Simulation summary

Task: estimate the HSE06 result for K2O5S2 (P2_1/m, monoclinic).
Answer: mean atomic volume 18.2 Å³/atom
Measurements on it find a volume of 17.50 Å³/atom (diffraction).

Task: estimate the PBEsol result for LiAlSe2 (lithium aluminum selenide) (I-42d, tetragonal).
Answer: mean atomic volume 22.9 Å³/atom

Task: estimate the r2SCAN result for C3GaGe2NSi (Pm, monoclinic).
Answer: mean atomic volume 11.4 Å³/atom

Q: What does PBEsol give for LaNNi2Sb (Cmcm, orthorhombic)?
A: The mean atomic volume is 15.9 Å³/atom.